Calculated properties

At the optB86b-vdW level, Cr substituting for Mo in W3Mo (R-3m) (under +1% of biaxial strain in the (0001) plane ({111} on the underlying cubic axes), 12.5% Cr) (remark: doubtful) shows a density of states within about 0.4 eV of the Fermi energy of 0.555 states/eV per atom.
According to LDA, a neutral H interstitial in ZrN (I4/mmm) (under -0.75% of biaxial strain in the (001) plane, 32-atom cell) has a density of states within about 0.4 eV of the Fermi energy of 0.303 states/eV per atom.
According to r2SCAN, a V_Li^× center in β-PbLi (No. 221) (32-site supercell) has a density of states within about 0.4 eV of the Fermi energy of 0.343 states/eV per atom.
At the r2SCAN level, ε-Fe2N-type ditungsten carbide shows a density of states within about 0.4 eV of the Fermi energy of 0.527 states/eV per atom.
At the PBEsol level, NiPdSi2 (No. 31) shows a density of states within about 0.4 eV of the Fermi energy of 0.304 states/eV per atom.
According to PBEsol, a B_C center in Si5C (No. 119) (substituted fraction x = 1/5) has a density of states within about 0.4 eV of the Fermi energy of 0.147 states/eV per atom.
At the r2SCAN level, a W_Mo^× center (site 2 of 2) in ordered W0.2Mo0.8C (No. 38) (30-site supercell) shows a density of states within about 0.4 eV of the Fermi energy of 0.185 states/eV per atom.
At the r2SCAN level, a Mn_Mo center (site 2 of 2) in CrMo3N4 (No. 187) (substituted fraction x = 1/12) shows a density of states within about 0.4 eV of the Fermi energy of 0.481 states/eV per atom, a DOS spin polarization near E_F of 26.86 %, a total spin magnetic moment of the cell of 5.74 μB and a largest local magnetic moment (spin contribution) of 3.275 μB.
At the BLYP level, ordered In0.75Al0.25As0.25Sb0.75 (No. 160) shows a density of states within about 0.4 eV of the Fermi energy of 0.502 states/eV per atom.
According to r2SCAN, ScTaGe4 (F222) has a density of states within about 0.4 eV of the Fermi energy of 0.336 states/eV per atom.
At the PBEsol level, a V_Ag^× center in Al2AgTi (No. 123) (32-site supercell) shows a density of states within about 0.4 eV of the Fermi energy of 0.533 states/eV per atom.
According to rSCAN, a Pt_Rh center in Rh2YSi2 (No. 139) (substituted fraction x = 1/10) has a density of states within about 0.4 eV of the Fermi energy of 0.421 states/eV per atom.
At the RPBE level, a Pt_Cu center (site 3 of 4) in Al3Cu4Ag3 (No. 156) (dopant: Pt, 25%) shows a density of states within about 0.4 eV of the Fermi energy of 0.307 states/eV per atom.
According to WC, a Ge_Si center in Pd2CaSi2 (No. 139) (substituted fraction x = 1/10) has a density of states within about 0.4 eV of the Fermi energy of 0.514 states/eV per atom.
According to PBEsol, a Si_P center in ordered NbAs0.5P0.5 (No. 44) (dopant: Si, 20%) (remark: doubtful) has a density of states within about 0.4 eV of the Fermi energy of 0.341 states/eV per atom.
According to LDA, a Cl_P^× center in Zr2Ge2PCl (No. 99) (24-site supercell) (remark: doubtful) has a density of states within about 0.4 eV of the Fermi energy of 0.354 states/eV per atom.
According to LDA, an In_Pb center in PbSn2Si5 (No. 8) (substituted fraction x = 1/4) has a density of states within about 0.4 eV of the Fermi energy of 0.147 states/eV per atom.
At the LDA level, Zr5C3Si2 (No. 12) shows a density of states within about 0.4 eV of the Fermi energy of 0.305 states/eV per atom.
At the PBEsol level, a freestanding sheet of MoTaSe4 shows a density of states within about 0.4 eV of the Fermi energy of 0.560 states/eV per atom.
At the PBE level, a Co_Ir center in Al2CuIr (No. 186) (substituted fraction x = 1/8) shows a density of states within about 0.4 eV of the Fermi energy of 0.427 states/eV per atom.
According to r2SCAN+SOC, Cd substituting for Ag in α′-Ag3In (Pm-3m) (1 in 24) has a density of states within about 0.4 eV of the Fermi energy of 0.287 states/eV per atom.
At the PBEsol level, Ga4Mn (No. 229) shows a density of states within about 0.4 eV of the Fermi energy of 0.378 states/eV per atom and a largest local magnetic moment (spin contribution) of 1.045 μB. Experiment gives it an ordered moment of 0.8 μB (for Mn, at 1.5 K, by neutron powder diffraction, on a polycrystal).
According to PBE, Au (gold) (No. 225) (remark: doubtful) has a density of states within about 0.4 eV of the Fermi energy of 0.277 states/eV per atom.
At the r2SCAN level, a Ge_Si center (site 1 of 2) in Pd2Si (palladium silicide) (No. 189) (dopant: Ge, 11.1%) shows a density of states within about 0.4 eV of the Fermi energy of 0.198 states/eV per atom.
At the PBE level, a N_O center in cubic rhenium trioxide (No. 221) (substituted fraction x = 1/24) (remark: doubtful) shows a density of states within about 0.4 eV of the Fermi energy of 0.217 states/eV per atom.
At the r2SCAN level, a neutral Lu vacancy in fluorite-type LuH2 (Fm-3m) (24-atom cell) shows a density of states within about 0.4 eV of the Fermi energy of 0.174 states/eV per atom.
At the SCAN level, Sn3CGe2 (No. 156) shows a density of states within about 0.4 eV of the Fermi energy of 0.137 states/eV per atom.
According to PBEsol, a V_C^× center (site 2 of 3) in Si2GeC (No. 1) (36-site supercell) has a density of states within about 0.4 eV of the Fermi energy of 0.149 states/eV per atom.
At the LDA level, AuCu3Sn4 (C2/m) shows a density of states within about 0.4 eV of the Fermi energy of 0.332 states/eV per atom.
At the WC level, a Ga_Pt center (site 1 of 2) in NiPt2CoFe4 (No. 38) (dopant: Ga, 12.5%) shows a density of states within about 0.4 eV of the Fermi energy of 0.982 states/eV per atom, a DOS spin polarization near E_F of -40.48 %, a total spin magnetic moment of the cell of 52.76 μB and a largest local magnetic moment (spin contribution) of 2.677 μB.
At the PBE+D3(BJ) level, Zn substituting for Ga in CuGaSe2 (P3m1) (1 in 9) shows a density of states within about 0.4 eV of the Fermi energy of 0.170 states/eV per atom.
According to PBEsol, a Nb_Ta center in AlTaTi2C2 (No. 186) (dopant: Nb, 16.7%) has a density of states within about 0.4 eV of the Fermi energy of 0.324 states/eV per atom.